[r²SCAN0] NaGa₃O₂F₆ in P3̄m1: E_f = -2.76 eV per atom
[DFT (r2SCAN)] Tb₂Ru₂CuSi in C2/m: E_f = -0.54 eV per atom
[DFT (r2SCAN)] calcium in I4/mmm: E_f = 0.02 eV per atom
[hybrid DFT (HSE06)] CsLi(BF4)2 in R-3: E_f = -3.14 eV per atom
[r²SCAN+rVV10] CsCd₄As₃ in P4/mmm: E_f = -0.36 eV per atom
[hybrid DFT (HSE06)] RbSnBi in P6₃mc: E_f = -0.30 eV per atom
[DFT (r2SCAN)] Na₂Pb₂Ge₂O₇ in P3̄: E_f = -1.73 eV per atom
[DFT (r2SCAN)] Li₂Ca₆Fe₂N₅ in C2/m: E_f = -0.74 eV per atom
[r²SCAN+rVV10] Li₂HfTeO₆ in R3: E_f = -2.30 eV per atom
[DFT (PBE)] Li₄(HF₂)F₃ in P6̄m2: E_f = -2.68 eV per atom
[DFT (PBE)] VO2 in P42/nmc: E_f = -2.20 eV per atom [experimental value: VO2 (P21/c): formation enthalpy = -713.8 kJ/mol (298 K, Kubaschewski thermochemical tables)]
[vdW-DF3-opt2] Na₃Cd₂Cl₇ in R3̄m: E_f = -1.50 eV per atom